- Al1 Rh1 Ti1 (space group P-62m): r²SCAN calculated band gap 0.00 eV
- C3 Sc2 U1 (space group Immm): HSE calculated band gap 0.22 eV
- C15H15I2NO4S2 (space group P-1): r²SCAN+rVV10 calculated band gap 3.00 eV
- Ac4 Ga3 Ni1 O12 (space group I4/mmm): HSE calculated band gap 1.69 eV
- TaPdTe5 (space group Cmcm): HSE calculated band gap 0.00 eV; vs experiment: band gap = 0 eV (layered orthorhombic, metallic, no gap)
- Na2BaUF8 (space group P1): HSE calculated band gap 3.50 eV
- O2 Si1 (space group C2/m): HSE calculated band gap 7.65 eV; vs experiment: O2 Si1 (phase not stated): band gap = 9.0 eV (300 K)
- CoCrO4 (space group Cmcm): HSE calculated band gap 2.61 eV